First-principles data

| Crystal | Symmetry | Case | Functional | Remark | Result | experiment |
|---|---|---|---|---|---|---|
| hexagonal copper(II) sulfide | - | - | r2SCAN0 | - | volume 16.9 Å³/atom | volume = 16.97 Å³/atom (diffraction) |
| pyrite-type platinum diarsenide | - | - | vdW-DF-cx | - | elastic constant C33 318 GPa; elastic constant C44 72.6 GPa; elastic constant C66 72.6 GPa | - |
| BaAg2SnS4 | #23 | - | r2SCAN+rVV10 | - | cohesive energy 3.97 eV per atom | - |
| orthorhombic dimolybdenum carbide | - | - | SCAN | - | lattice constant a 4.699 Å; lattice constant b 6.041 Å; lattice constant c 5.204 Å | a = 4.731 Å (powder XRD, on the paper's own axes) |
| scheelite-type europium(II) tungstate | - | - | r2SCANh | - | net magnetic moment 1.17 μB/atom | - |
| HgIn2Te4 | #121 | - | r2SCANh | of the electrons alone, at long wavelengths | refractive index 2.97; birefringence 0.00828 | - |
| A15 Nb3Pb | Pm-3n | - | BEEF-vdW | - | lattice constant a 5.383 Å | a = 5.333 Å (diffraction) |
| wolframite indium niobate | - | - | r2SCAN+rVV10 | - | isotropic shear modulus 68.9 GPa; isotropic Young's modulus 184 GPa; isotropic Poisson's ratio 0.334; elastic constant C11 274 GPa; elastic constant C12 156 GPa; elastic constant C13 158 GPa | - |
| antifluorite Na2Se | Fm-3m | - | HSE06+D3 | - | computed least direct gap 3.24 eV | - |
| 1T-titanium disulfide | - | - | MS2 | - | lattice constant a 3.418 Å; lattice constant c 6.114 Å | a = 3.407, c = 5.695 Å (1T, CdI2-type) |
| T′-neodymium cuprate | #139 | after r2SCAN+U structural relaxation | r2SCAN0 | 4f levels left out | computed band gap 3.85 eV | - |
| PrNi | Cmcm | on the r2SCAN structure | RPA | - | formation energy -0.31 eV/atom | formation enthalpy = -56.2 kJ/mol (CrB type) |
| cubic perovskite potassium nickel trifluoride | - | - | B3LYP | in its own antiferromagnetic order | net magnetic moment 0.00 μB/atom | - |
| PtSe2 (platinum diselenide) | #164 | - | DFT-PBEsol | - | volume 19.9 Å³/atom | volume = 20.18 Å³/atom (diffraction) |
| Heusler Fe2VSn | - | - | vdW-DF-cx | - | spin moment of Fe 1.30 μB; spin moment of V 0.00 μB | - |
| orthorhombic cesium lead bromide | #62 | - | r2SCAN0 | - | isotropic shear modulus 7.19 GPa; isotropic Young's modulus 19.2 GPa; isotropic Poisson's ratio 0.334; elastic constant C11 29.9 GPa; elastic constant C12 12.1 GPa; elastic constant C13 17.9 GPa | Young's modulus = 15.8 GPa |